First-principles data

Ga₂Al₄P₅As [No. 156], -4.5% (0001) biaxial strain; HSE; strain normal to the (0001) plane 2.323 %
La₃Ru₂NiSn₃ [No. 189]; MACE-MPA-0 (machine-learned potential) (remark: doubtful: the cell is unstable against strain in DFT); shear modulus (Hill average) 27.74 GPa; Young's modulus (Hill average) 74.61 GPa; elastic constant C11 112.1 GPa; elastic constant C12 62.23 GPa; elastic constant C13 64.31 GPa; elastic constant C33 116.9 GPa
Al₅N₃PAs [No. 44], +1% (010) biaxial strain; r²SCAN; lattice constant a 3.506 Å; lattice constant b 3.447 Å; lattice constant c 23.57 Å; density 3.298 g/cm³; mean distance to the nearest neighbour 2.072 Å; shortest distance from As to its first shell of neighbours 2.351 Å
Y3TiSn2N2 [P3m1]; GGA-PBEsol; elastic constant C33 214.1 GPa; elastic constant C44 69.13 GPa; Poisson's ratio (Hill average) 0.251; longitudinal speed of sound in a polycrystal 5.498 km/s; transverse speed of sound in a polycrystal 3.171 km/s; elastic Debye temperature 396.5 K
AgPtB [No. 164], uniaxial [112̄0] strain of -3%, laterally clamped; r²SCAN; mean distance to the nearest neighbour 2.218 Å; shortest distance from Pt to its first shell of neighbours 2.154 Å; longest distance from Pt to its first shell of neighbours 2.194 Å
Au2MgSiS3Se [Cm]; r²SCANh; computed band gap 2.00 eV
Tl₂SiS₃ [No. 12]; BLYP; computed band gap 2.13 eV [experimental value: Tl2SiS3 (P-1): band gap 2.6 eV]
InSb [Cmcm], -0.5% biaxial strain in the (010) plane; r²SCAN; lattice constant a 6.047 Å; lattice constant b 6.182 Å; lattice constant c 18.32 Å; density 6.883 g/cm³; mean distance to the nearest neighbour 2.964 Å; shortest distance from Sb to its first shell of neighbours 2.855 Å [experimental value: unstrained InSb (cubic, F-43m): density 5.775 g/cm³ (300 K)]
In₂AlSb₃ [No. 44]; AM05; computed band gap 0.25 eV
Mg4Au3Sn [R-3m], on the lattice of Mg4Au3Ga; HSE; density of states within about 0.2 eV of the Fermi level 0.227 states/eV per atom
BiCuO₂ [No. 166]; GGA-PBEsol; hole mass (harmonic mean over directions) 1.266 m_e; shear modulus (Hill average) 19.10 GPa; Young's modulus (Hill average) 54.08 GPa; elastic constant C11 134.9 GPa; elastic constant C12 70.95 GPa
TiC (titanium monocarbide) [No. 194], pressurized to 8 GPa; PET-OMAD-S (machine-learned potential); volume 10.2 Å³ per atom [experimental value: TiC (Fm-3m) at ambient pressure: volume 10.13 Å³/atom (diffraction)]
HfTaSe₄ [No. 164]; r²SCAN+rVV10+SOC; volume 23.6 Å³ per atom
ScTeCl, free-standing 2D crystal; r²SCAN (remark: doubtful); ionization potential 5.88 eV
C₂H₆Cl₂SSe [No. 4]; HSE06+D3; volume 14.5 Å³ per atom [experimental value: volume 13.97 Å³/atom (100 K, diffraction)]
Fe2Al2Si [P-3m1]; r²SCAN; density of states within about 0.2 eV of the Fermi level 0.777 states/eV per atom; shear modulus (Hill average) 81.26 GPa; Young's modulus (Hill average) 210.8 GPa; elastic constant C11 293.9 GPa; elastic constant C12 157.6 GPa; elastic constant C13 81.93 GPa
Sn₃Se₄Te₂ [No. 8], pressurized to 4.5 GPa; vdW-DF2; density of states within about 0.2 eV of the Fermi level 0.415 states/eV per atom
WSe2 [P-6m2], at 4 GPa; HSE06+D3; lattice constant a 3.223 Å; lattice constant c 6.790 Å; density 9.289 g/cm³; mean distance to the nearest neighbour 2.501 Å; shortest distance from Se to its first shell of neighbours 2.501 Å; longest distance from Se to its first shell of neighbours 2.501 Å [experimental value: WSe2 (2H, P63/mmc) at ambient pressure: density 9.4 g/cm³]
LaSnTe₃ [No. 162]; revM06; computed smallest direct gap 2.436 eV
LaAlSe₃ [No. 221]; SevenNet-l3i5 (machine-learned potential); bulk modulus 77 GPa
MnNi₂Sb [No. 123]; GGA-PBEsol (remark: doubtful: it relaxed to a cell whose proportions differ from the given one's by over 8%); net moment 0.00 μB per atom [experimental value: MnNi2Sb (Fm-3m): saturation moment per atom 0.8175 μB (low-temperature magnetization)]
ordered Tl₂Cd₀.₅Hg₀.₅SiSe₄ [No. 111]; HSE; computed band gap 1.43 eV
AlGeTaO6 [P42nm]; HSE; computed smallest direct gap 3.714 eV
Fe₇Si [No. 139]; PET-OMat-S (machine-learned potential); elastic constant C44 125.0 GPa; Poisson's ratio (Hill average) 0.274; longitudinal speed of sound in a polycrystal 5.863 km/s; transverse speed of sound in a polycrystal 3.271 km/s; elastic Debye temperature 484.3 K
La₂YAu₃O₆ [No. 12]; SevenNet-l3i5 (machine-learned potential); bulk modulus 102 GPa
Mo₂VS₃Se₃ [No. 8]; rev-vdW-DF2; energy of formation -0.85 eV per atom
ordered Hf₀.₂Ti₀.₈S₂ [No. 164], -3% (0001) biaxial strain; SCAN; density of states within about 0.4 eV of the Fermi level 0.156 states/eV per atom
CoTeCl [No. 12]; LDA (remark: doubtful); hole mass (harmonic mean over directions) 1.959 m_e
RhCu₇ [No. 10]; BEEF-vdW; density of states within about 0.2 eV of the Fermi level 0.489 states/eV per atom
Sb₂O₃ (antimony(III) oxide) [No. 186], pressurized to 12 GPa; GGA-PBEsol; onset of strong absorption (10 per μm) 2.190 eV; reflectance at 589 nm 32.16 %; refractive index at 589 nm 3.566; extinction coefficient at 589 nm 0.421; refractive index at 193 nm 1.984; extinction coefficient at 193 nm 2.255 [experimental value: Sb2O3 (valentinite) at ambient pressure: refractive index 2.35 (biaxial crystal)]
Cd₂TeSO₈ [No. 115], pressurized to 1 GPa; SOGGA (remark: doubtful: the cell may not be fully relaxed); mean electron mass 0.47 electron masses
V2FeCo3 [C2]; SOGGA11; volume 12.1 Å³ per atom